natroxalate (NaCO2)
functional: SevenNet-0+D3(BJ) (machine-learned potential)
cell volume per atom: 11.8 Å³/atom
observed: volume 11.92 Å³/atom (295 K, diffraction)

FeSi-type PtGa
functional: vdW-DF
theoretical band gap Eg: 0.00 eV
observed: band gap 0 eV (B20, a metal, no gap)

HfVO4(100) slab (P21, No. 4), thickness t = 4.8 Å
functional: DFT-PBEsol
γ_surf: 1.20 J m-2

α-quartz SiO2(0001) slab (P3221, No. 154), thickness t = 9.1 Å
functional: PW91
IP: 8.42 eV
observed: SiO2 (amorphous): ionisation energy 9.4 eV